First-principles data

PBE+D3(BJ) predicts that an ultrathin sheet of rhombohedral Sb2SSeTe in No. 160 (2L) has a calculated band-gap energy of 0.32 eV.

HSE06@PBE gives orthorhombic Sn3GeO8 in No. 65 a calculated widest gap in the density of states around E_F of 2.304 eV and a calculated gap between the highest occupied and lowest unoccupied levels of 2.304 eV.

DFT-PBEsol gives the (1 0 0) face of orthorhombic TiNiGe2 in No. 31 (film 5.8 angstroms in thickness) a work function of 4.52 eV.

DFT-PBEsol gives AuInSn2 in P4/mmm an elastic tensor component C33 of 71.10 GPa, an elastic tensor component C44 of 17.13 GPa, a polycrystalline Poisson's ratio ν (Hill average) of 0.418, a speed of sound (longitudinal, polycrystalline) of 2.769 km/s, a transverse sound velocity v_t of the polycrystalline aggregate of 1.041 km/s and a Debye temperature (elastic) of 122.8 K.

DFT (r2SCAN) gives a neutral Nb-on-Y antisite defect (site 2 of 2) in monoclinic Y2TaNbO8 in No. 5 (supercell of 24 atoms) an average outward breathing displacement of the defect's nearest neighbours of -0.055 Å and a maximum host-atom displacement of 0.072 Å.

DFT-PBE gives the (1 0 0) face of tetragonal YNi2P2 in No. 139 (film 3.8 angstroms in thickness) (remark: doubtful: it includes the strain energy of another functional's geometry) a surface energy of 1.62 J/m^2.

PBEsol+D3 gives the neutral Ba vacancy in frankdicksonite (barium difluoride) (supercell of 24 atoms) (remark: doubtful) a net μ_spin per cell of 2 Bohr magnetons.

HSEsol predicts that the (0 0 1) face of rock-salt lithium chloride (film 7.6 angstroms in thickness) has a calculated band-gap energy of 7.00 eV. In experiments on bulk LiCl (NaCl structure, Fm-3m), the band gap is 9.4 eV.

DFT-PBEsol predicts that the (11-20) surface of PdNi in R-3m (6.6 Å film) has a mean density of states in a window of roughly ±0.2 eV centred on E_F of 1.609 states/eV per atom, a spin polarization near E_F of -73.81 % and a maximum local spin moment of 0.877 Bohr magnetons.

DFT-PBEsol predicts that the (110) surface of bcc Fe in Im-3m (17.7 Å film) has an avg. NN distance r_NN of 2.419 Å, a film thickness measured between the outermost atomic centers of 15.81 Å and a shortest nearest-neighbor distance of 2.418 Å.

DFT-PBEsol predicts that the (0001) face of corundum divanadium trioxide in No. 167 (film 7.1 angstroms in thickness) (remark: doubtful) has an avg. NN distance r_NN of 1.851 Å, a film thickness measured between the outermost atomic centers of 5.774 Å and a shortest nearest-neighbor distance of 1.741 Å.

PBE0@PBE gives an ultrathin sheet of tetragonal Ge2CO2 in No. 119 (1L) a calculated lowest direct band-gap energy E_dir of 3.864 eV.

DFT (r2SCAN) gives the neutral Mo vacancy in orthorhombic MoPt2Si3 in No. 26 (24-site supercell, all Δμ = 0 relative to the elemental phases) a defect formation energy of 2.60 eV.

RPBE predicts that TiCrC2 in R-3m has a mean density of states in a window of roughly ±0.2 eV centred on E_F of 0.468 states/eV per atom and an average Fermi velocity of 2.933 10⁵ m/s.

AM05 gives α-plumbous fluoride a V/N of 16.3 Å³/atom. When it is measured, the volume is 15.91 Å³/atom (diffraction).

DFT-PBE gives the (010) surface of Cu2ClI in Pmc21 (21.0 Å film) an avg. NN distance r_NN of 2.426 Å, a film thickness measured between the outermost atomic centers of 18.71 Å and a shortest nearest-neighbor distance of 2.348 Å.